Computed values

We ran optB88-vdW on Bi4Y5La3As2Te2 (Cm, No. 8) (remark: doubtful: it includes the strain energy of another functional's geometry) and found that its energy of mixing from La4Bi2AsTe and Y4Bi2AsTe in the P2/m structure is 22.83 meV/atom. We ran r2SCAN on Zr3O2 (R-3c, No. 167) and found that its formation energy is -2.3 eV per atom. We ran LDA on a substitutional nickel impurity at the hafnium site in AlB2-type HfB2 (P6/mmm, No. 191) (1/8 substitution) (remark: doubtful: it includes the strain energy of another functional's geometry) and found that its substitution energy is 4.8 eV. We ran vdW-DF-C09 on Ga3RhY2(10-10) surface (P63/mmc, No. 194) (9.4 Å thin film) and found that its density of states within about 0.2 eV of the Fermi level is 0.507 states/eV per atom. When a substitutional arsenic impurity at the oxygen site in rhombohedral FeBiO3 (R3c, No. 161) (1/18 substitution) is calculated with PBEsol, the substitution energy is 4.3 eV. We ran PET-OMAD-S (machine-learned potential) on a neutral germanium antisite on the sulfur site (site 2 of 4) in GeSb2S4 (R3m, No. 160) (28-atom supercell, elemental reference states) (remark: doubtful: it includes the strain energy of another functional's geometry) and found that its formation energy is 1.0 eV. We ran HSE06 on Cu4Ni4Pt(100) surface (I4/mmm, No. 139) (7.6 Å thin film) (remark: doubtful) and found that its net magnetic moment is 0.5 μB per atom. We ran PBEsol on a substitutional aluminum impurity at the gallium site (5-fold site) in Ga6Pu (P4/nbm, No. 125) (1/24 substitution) (remark: not the ground state) and found that its lattice constant a is 5.847 Å, its lattice constant c is 7.601 Å, its mean distance from the doped site to its 5 nearest neighbours is 2.556 Å and its change in volume per atom is 0.249 %. We ran LDA on a substitutional cobalt impurity at the palladium site in AgPdSc (I4mm, No. 107) (1/9 substitution) (remark: doubtful: it includes the strain energy of another functional's geometry) and found that its substitution energy is 2.0 eV. When the (110) surface of Cs2Zn2STe2 (C2/m) (4.1 Å film) is calculated with PBEsol, the calculated band gap is 2.5 eV. When the (10-10) surface of MoPd2Au2 (P-3m1) (9.7 Å film) is calculated with HSE12s, the calculated band gap is 0.0 eV. We ran LDA on Sn2Pd4Mg (R-3m, No. 166) and found that its density of states within about 0.2 eV of the Fermi level is 0.478 states/eV per atom. When the neutral mercury vacancy (site 2 of 3) in Zn3Hg3Se2Te4 (Cm, No. 8) (36-atom supercell, elemental reference states) is calculated with LDA (remark: doubtful: it includes the strain energy of another functional's geometry), the formation energy is 1.3 eV. We ran rev-vdW-DF2 on Ta2Se (P4/nmm, No. 129) and found that its volume is 19 Å³ per atom. In experiments on it, the volume is 18.67 Å³/atom (diffraction). We ran HSE06 on neutral interstitial oxygen in AlGa5Sb6 (Pmm2, No. 25) (24-atom simulation cell) and found that its calculated widest gap near the Fermi level is 0.882 eV and its calculated gap between filled and empty levels is 0.882 eV. We ran rVV10 on a 2D sheet of TiHfSe2Te2 (Cm, No. 8) (3-layer) and found that its cleavage energy is 0.4 J/m². We ran PBEsol on a substitutional radium impurity at the rubidium site in ordered Rb0.5K0.5Cl (Fm-3m, No. 225) (1/8 substitution) and found that its calculated widest gap near the Fermi level is 4.659 eV and its calculated gap between filled and empty levels is 0.000 eV. We ran PBEsol on GaWSrO5 (C2/c, No. 15) and found that its volume is 13 Å³ per atom. We ran PBEsol on a substitutional germanium impurity at the arsenic site (site 3 of 3) in CuAu3Ba2As4 (C222, No. 21) (1/12 substitution) and found that its lattice constant a is 6.493 Å, its lattice constant b is 6.487 Å, its lattice constant c is 10.33 Å, its mean distance from the doped site to its 5 nearest neighbours is 2.556 Å and its change in volume per atom is -0.015 %. We ran PET-MAD-S 1.6 (machine-learned potential) on Lu substituting for Ti in L12 TiPt3 (Pm-3m) (1 in 8) and found that its substitution energy is -0.9 eV. We ran HSE06 on a (100) film of HfTi2O (about 9 Å thick (on the ordered crystal's own axes), with Ge for the outermost Ti) and found that its density of states within about 0.2 eV of the Fermi level is 0.437 states/eV per atom. We ran PBEsol on S substituting for Se in Pt2AgSe4 (I41/amd) (1 in 16) and found that its lattice constant a is 7.538 Å, its lattice constant c is 10.63 Å, its mean distance from the doped site to its 4 nearest neighbours is 2.426 Å and its change in volume per atom is -0.895 %. We ran LDA on FeTaAs (Pnma, No. 62) and found that its density of states within about 0.4 eV of the Fermi level is 0.567 states/eV per atom. When ZrHfGe (P-62m, No. 189) is calculated with rVV10 (remark: doubtful: it includes the strain energy of another functional's geometry), the formation energy is -0.6 eV per atom.